Computed values

FeSi35C36 [P3m1, No. 156] was studied in DFT (r2SCAN), where its density equals 3.27 g/cm3, its energy relative to competing phases equals 50 meV atom⁻¹, its atomization energy per atom equals 6.38 eV atom⁻¹ and its DOS at the Fermi level equals 0.04 per eV per atom.

CdSe [Fm-3m] was studied in B3LYP, where its magnetization M equals 0.00 μB/atom.

Within the study of adsorption in HSE06+D4 (starting from r2SCAN's structures), the (111) surface of In4SnS4 [Pa-3] is found to have a sulfur adsorption energy E_ads at the HSE06-D4 level of -0.57 eV.

Zr5Bi [Cmmm, No. 65] was studied in DFT (r2SCAN), where its maximum atomic magnetic moment μ_max equals 0.14 μB, its saturation magnetization equals 0.03 T, its abs(P(EF)) equals 7 % and its magnetic energy difference ΔE = E_other − EFM (lowest-energy other order) equals 4 meV per magnetic atom.

Within hybrid DFT (HSE06), CuZn2GaSe4 [I-4] is found to have a formation enthalpy of -0.75 eV atom⁻¹.

Within r2SCAN+rVV10, LaCCl [C2/m, No. 12] is found to have an area-averaged γ of the equilibrium crystal shape (ECS) of 0.25 J/m^2, a dominant facet family's share of the equilibrium crystal shape (ECS) area of 70 %, a flatness of the equilibrium crystal shape of 5.31, an elongation of the crystal's equilibrium form of 1.02, a sphericity of the Wulff shape of 0.59 and a formation energy of a 5 nm nanoparticle of -1.470 eV atom⁻¹.

a (210)-oriented TmMnGe surface [Pnma, No. 62] was studied in DFT (r2SCAN), where its surface energy per unit area equals 1.29 J/m^2.

Y5NiS4 [C2/m] was studied in DFT (r2SCAN), where its density equals 4.88 g/cm3, its energy relative to competing phases equals 22 meV atom⁻¹, its atomization energy per atom equals 5.60 eV atom⁻¹ and its DOS at the Fermi level equals 0.50 per eV per atom.

Within hybrid DFT (HSE06), CaV2O5 [Pmmn, No. 59] is found to have a volume per atom of 12.6 Å³/atom.

Within DFT (r2SCAN), Ca3SiO5 [P63mc, No. 186] is found to have a shear elastic modulus of 56 GPa and a modulus of elasticity of 142 GPa. In experiments on Ca3SiO5 (phase not stated), the Young's modulus is 135 GPa.

Within optB86b-vdW, monoclinic SiAs [C2/m, No. 12] is found to have a density of 3.76 g/cm3 and an energy relative to competing phases of -25 meV atom⁻¹. Experimentally, it has a density of 3.76 g/cm³.

LiSi2P3 [Cc, No. 9] was studied in hybrid DFT (HSE06), where its formation enthalpy equals -0.35 eV atom⁻¹.

Within r2SCANh, Y4GeTe4 [C2/m, No. 12] is found to have a magnetization M of 0.00 μB/atom.

Within r2SCAN+rVV10, interstitial H in La3GaO6 [Cmc21] is found to have an Eb of one added H atom of -1.82 eV, an effective volume of one added hydrogen atom of 5.1 Å^3 and a net spin moment change of the simulation cell after inserting one hydrogen atom of 1 μB.

Within DFT (r2SCAN), a C interstitial defect in Fe5Al [C2/m, No. 12] is found to have an Eb of one added C atom of -0.63 eV, an effective volume of one added carbon atom of 4.9 Å^3 and a net spin moment change of the simulation cell after inserting one carbon atom of -1.69 μB.

InTaSe2 [P-6m2] was studied in r2SCAN+rVV10, where its volume per atom equals 23.4 Å³/atom.

Within HSEsol, KAg7Mg16Al8Te32 [I-42m] is found to have a calculated band-gap energy (incl. SOC) of 2.38 eV, a density of 4.46 g/cm3 and an energy relative to competing phases of 20 meV atom⁻¹.

a (100)-oriented CdGeP2 chalcopyrite surface was studied in r2SCAN+rVV10, where its surface energy per unit area equals 0.96 J/m^2.

L12 Ni3Al was studied in r2SCAN+rVV10, where its density equals 7.76 g/cm3, its energy relative to competing phases equals -34 meV atom⁻¹, its atomization energy per atom equals 5.04 eV atom⁻¹ and its DOS at the Fermi level equals 0.50 per eV per atom. As measured, it has a density of 7.5 g/cm³ and a cohesive energy of 4.62 eV per atom (L1_2).

SrBiO3 [P21/c, No. 14] was studied in r2SCAN, at 0 K, by one route, where its spontaneous polarization Ps equals 0 μC/cm².

Within band alignment in G0W0 (on r2SCAN's bands), a (100)-oriented Sc2GeO5 surface [C2/c, No. 15] (remark: about 0.9 eV more on a face of like energy) is found to have a G0W0 ionization potential of the most stable surface of 8.24 eV.

a (110)-oriented GaP surface (atoms: as cut) was studied in band alignment in G0W0 (on r2SCAN's bands), where its E_vac − E_VBM at the G0W0 level equals 5.88 eV and its electron affinity χ at the G_0W_0 level equals 3.48 eV. Measurements on it find an ionisation energy of 6.01 eV ((110) face) and an electron affinity of 3.45 eV (single crystal, (110) face, cleaved surface, approximate preliminary value, photoemission).

Within band alignment in G0W0 (on r2SCAN's bands), a (110)-oriented ordered Mg0.5Hg0.5Te surface [I-42d, No. 122] is found to have an E_vac − E_VBM at the G0W0 level of 6.39 eV and a one-shot GW electron affinity at the most stable facet of 4.47 eV.

Within the study of adsorption in HSE06+D4 (starting from r2SCAN's structures), a (111)-oriented Pd16S7 surface [I-43m, No. 217] is found to have a hydrogen adsorption energy E_ads at the HSE06-D4 level of -0.66 eV.

Within DFT (r2SCAN), the (100) surface of Fe5CoGa2 [P-4m2] is found to have a surface energy per unit area of 2.03 J/m^2.

Sc4C2Se [Cmcm] was studied in DFT (r2SCAN), where its maximum atomic magnetic moment μ_max equals 0.15 μB, its saturation magnetization equals 0.00 T and its abs(P(EF)) equals 0.00 %.

Within HSE06 with spin-orbit coupling where it matters, averaged at 300 K, over all directions, SrDyCuSe3 [Pnma] (remark: without spin-orbit coupling) is found to have an average hole effective mass (HSE06) of 0.80 m_0.

Within DFT (r2SCAN), Mg3In5 [I4/mmm, No. 139] is found to have a volume per atom of 23.5 Å³/atom.

Within HSEsol, BaAgSF [P4/nmm, No. 129] is found to have a calculated direct band gap of 2.50 eV, a calculated band-gap energy (incl. SOC) of 2.49 eV, a density of 6.05 g/cm3 and an energy relative to competing phases of -35 meV atom⁻¹.

Li2SrSnSe4 [I-42m, No. 121] was studied in hybrid DFT (HSE06), where its calculated direct band gap equals 2.62 eV.

A neutral vacancy on the vanadium sublattice in Ti2VO4 [Fdd2, No. 43] (in the vanadium-rich limit) was studied in r2SCAN+U, where its E_form equals 0.58 eV.

Ni2CrS4 [Imma] was studied in DFT (r2SCAN), where its calculated bandgap energy equals 0.00 eV.